| formula | space group | method | computed band-gap energy [eV] | observed |
|---|---|---|---|---|
| Ba2O | P-3m1 | DFT (r2SCAN) | 0.00 | - |
| HgBeF4 | Cmcm | DFT (r2SCAN) | 3.19 | - |
| In3AsTe3 | Cm | hybrid DFT (HSE06) | 0.45 | - |
| BaCu2TiS4 | P222_1 | hybrid DFT (HSE06) | 2.20 | - |
| Zn2SbN3 | Imm2 | hybrid DFT (HSE06) | 0.98 | Zn2SbN3 (alloy, P63mc): band gap 1.55 eV (film, 4.25 K, near-band-edge photoluminescence) |
| Ga24NbB7N32 | P1 | hybrid DFT (HSE06) | 1.60 | - |
| Cs2YSb4O12F | R-3 | HSEsol | 4.20 | - |
| CuHgBeAlTe4 | I-4 | hybrid DFT (HSE06) | 1.73 | - |
| Hf3SiN | Cmcm | DFT (r2SCAN) | 0.00 | - |
| GeSi2O6 | C2/c | DD-r2SCANH with spin-orbit coupling | 9.30 | - |
| Mg12TeS11 | Pmmm | an optimally tuned hybrid with spin-orbit coupling | 2.70 | - |
| HgZn3Si21P3 | P-3m1 | hybrid DFT (HSE06) | 0.56 | - |
| CaTiO3 | R-3 | DFT (r2SCAN) | 4.15 | CaTiO3 (Pnma): band gap 3.4 eV |
| LiAg7Hg3Sn4TcTe8Se8 | P1 | hybrid DFT (HSE06) | 0.54 | - |
| CuPN2 | I-42d | an optimally tuned hybrid with spin-orbit coupling | 3.76 | - |
| Ba2Ti3O8 | Pmmn | an optimally tuned hybrid with spin-orbit coupling | 4.31 | - |
| RbHf2N3 | P-3m1 | DFT (PBEsol) | 1.45 | - |
| Nb9O21(PO4) | I-4 | hybrid DFT (HSE06) | 3.69 | - |
| Tl3TaO4 | Imm2 | hybrid DFT (HSE06) | 3.34 | - |
| ordered Sb2Te0.5Se2.5 | P2/m | r2SCAN+rVV10 | 0.28 | - |
| Ta4PtC3 | P6_3/mmc | DFT (r2SCAN) | 0.00 | - |
| Ba3Y2Ge3O12 | Ia-3d | hybrid DFT (HSE06) | 4.52 | - |
| Mn7Co16OsSi8 | Fm-3m | DFT (r2SCAN) | 0.00 | - |
| MoRu5Al7 | P4/nmm | DFT (r2SCAN) | 0.00 | - |
| Mg15BeSn16P32 | P-4 | r2SCANh | 2.25 | - |
| Hf4SbO6(AsO4)3 | Cm | hybrid DFT (HSE06) | 5.19 | - |
| CdBeS2 | I-42d | G0W0 with spin-orbit coupling | 3.99 | - |
| BeZnGe2As4 | Pc | hybrid DFT (HSE06) | 1.08 | - |
| ZnBeSiO4 | I-4 | hybrid DFT (HSE06) | 6.03 | - |
| LuAu7Sc6O14 | P6_3/m | hybrid DFT (HSE06) | 3.08 | - |
| Zn47Cr15Zr2N64 | Cm | hybrid DFT (HSE06) | 2.01 | - |
| BaZn15S16 | Pm | r2SCANh | 3.20 | - |